Calculations on the (100) surface of Nb2Mo3 [C2/m] (13.0 Å film) with MACE-MPA-0 (machine-learned potential) yield a surface energy γ of 3.02 J m-2. Calculations on YInN2 [P4/mmm] with GGA-PBEsol yield a unit cell dimension a of 3.370 Å, a c-axis length of 4.768 Å, a crystal density of 7.107 g/cm³, an average nearest-neighbor distance ⟨dNN⟩ of 2.383 Å and a minimum nearest-neighbour distance of 2.383 Å. With GGA-PBEsol, we obtain for a sheet of yttrium monochloride a work function Φ of 4.73 eV. With PET-OMat-S+D3(BJ) (machine-learned potential), we obtain for WMoSe2Te2 [Pmn21] a mean atomic volume of 23.0 Å³/atom. Calculations on NbSeBr [F-43m, No. 216] with GGA-PBEsol yield a unit cell dimension a of 10.30 Å, a crystal density of 6.118 g/cm³, an average nearest-neighbor distance ⟨dNN⟩ of 2.605 Å and a minimum nearest-neighbour distance of 2.513 Å. With PET-OMAD-S (machine-learned potential), we obtain for GaAlAs2 (010) [Pmc21, No. 26] (13.8 Å film) a surface energy γ of 0.69 J m-2. With GGA-PBEsol, we obtain for a sheet of Pb4S3O (remark: doubtful: it includes the strain energy of another functional's geometry) an alloy formation energy referenced to the corresponding PbO and PbS sheets of 104.8 meV/atom. Calculations on the (11-20) surface of GaAlN2 [P3m1] (9.4 Å film) with GGA-PBE (remark: doubtful: the cell isn't fully relaxed) yield an ionisation energy of 5.81 eV. With MACE-MPA-0 (machine-learned potential), we obtain for a neutral Ge_Sn center (site 1 of 2) in Sn3GeO8 [Cmmm, No. 65] (48-atom cell, from the pure elements) a defect formation energy of 0.52 eV. With GGA-PBEsol, we obtain for a sheet of TiZrPTe2 a mean density of states in a window of roughly ±0.4 eV centred on EF of 0.451 states/eV per atom. Calculations on Zn3CdTe4 [P-43m, No. 215] with GGA-PBEsol yield a crystal density of 5.814 g/cm³, an average nearest-neighbor distance ⟨dNN⟩ of 2.653 Å, a unit cell dimension a of 6.161 Å, a mean nearest-neighbour (NN) distance of zinc for a coordination number of 4 of 2.636 Å and a mean nearest-neighbour (NN) distance of cadmium for a coordination number of 4 of 2.768 Å. Calculations on CsRbLiInCl6 [R3m, No. 160] with vdW-DF yield a calculated VBM–CBM gap of 2.81 eV. With LDA, we obtain for a sheet of 1T-hafnium disulfide (4 layers) an ionisation energy of 6.35 eV. With GGA-PBEsol, we obtain for a sheet of W2S3Se [Cm, No. 8] (1 layer) (remark: doubtful) an ionisation energy of 5.36 eV. Calculations on a sheet of Pt2Se3Te with GGA-PBEsol (remark: doubtful) yield an ionisation energy of 5.00 eV. When AlAs (F-43m) is measured, the formation enthalpy is -27.8 kcal/mol (298 K). With MS2, we obtain for wurtzite aluminum arsenide (remark: doubtful: it includes the strain energy of another functional's geometry) a formation energy of -0.59 eV per atom. Calculations on ScSbSe2Te [R3m] with HSE yield a calculated VBM–CBM gap of 0.77 eV. Calculations on WMoSi4 (001) [I41/amd, No. 141] (11.7 Å film) with GGA-PBE yield a work function Φ of 4.53 eV. Experimentally, SiO2 (C2221) has a = 5.034, b = 8.755, c = 8.212 Å (diffraction, on the paper's own axes) and a density of 2.26 g/cm³ (α-tridymite, natural mineral). With GGA-PBE, we obtain for orthorhombic tridymite (SiO2) [C2221] a unit cell dimension a of 5.035 Å, a b of 8.897 Å, a c-axis length of 8.389 Å, a crystal density of 2.124 g/cm³, an average nearest-neighbor distance ⟨dNN⟩ of 1.621 Å and a minimum nearest-neighbour distance of 1.616 Å. Calculations on Ru4GeSi3 [R3, No. 146] with r²SCAN yield a unit cell dimension a of 6.685 Å and a c-axis length of 8.293 Å. Calculations on a Pd_Ni center in MoNiSi [F-43m, No. 216] (1 in 8) with PET-OMat-S (machine-learned potential) yield an energy of substitution of 0.42 eV. With GGA-PBE, we obtain for Te substituting for Sb in Li2AgSb [Cmcm] (1 in 8) (remark: doubtful) a total spin moment per cell of 0.183 μB and a largest single-site spin moment (m_max) of 0.005 μB. With GGA-PBE, we obtain for N substituting for O (site 3 of 3) in GeSi3O8 [Cmmm] (1 in 32) (remark: doubtful: it includes the strain energy of another functional's geometry) an energy of substitution of 4.24 eV. Calculations on a sheet of SnGeBi4Te8 [C2/m, No. 12] (2 layers) with HSE06@PBE yield a calculated VBM–CBM gap of 0.85 eV. Calculations on a neutral Nb_Mo center in NbW2Mo [C2/m, No. 12] (32-atom cell, from the pure elements) with LDA (remark: doubtful: it includes the strain energy of another functional's geometry) yield a defect formation energy of -0.21 eV. Calculations on a neutral Va_N center (site 3 of 4) in B3N2P [Cm, No. 8] (36-atom cell, from the pure elements) with r²SCAN (remark: doubtful: it includes the strain energy of another functional's geometry) yield a defect formation energy of 3.21 eV. With PBE+D3, we obtain for InGaP2 (11-20) [P3m1, No. 156] (4.0 Å film) an ionisation energy of 5.67 eV. Measurements on V3Si (Pm-3n) find a formation enthalpy of -185.6 kJ/mol, or -0.4809 eV/atom (powder, calorimetry). Calculations on A15 V3Si [Pm-3n] with LDA (remark: doubtful: it includes the strain energy of another functional's geometry) yield a formation energy of -0.49 eV per atom. With PBEsol+D3, we obtain for a sheet of TlGaSeTe [R3m, No. 160] (2 layers) (remark: doubtful) an ionisation energy of 4.24 eV. With GGA-PBEsol, we obtain for HfTaNbC3 (11-20) [P3m1, No. 156] (8.0 Å film) a surface energy γ of 3.64 J m-2. Calculations on AuGaAl [R-3m] with GGA-PBEsol yield a unit cell dimension a of 4.271 Å and a c-axis length of 20.93 Å. With SCAN, we obtain for Ni2Ge [P63/mmc] a mean density of states in a window of roughly ±0.4 eV centred on EF of 0.559 states/eV per atom.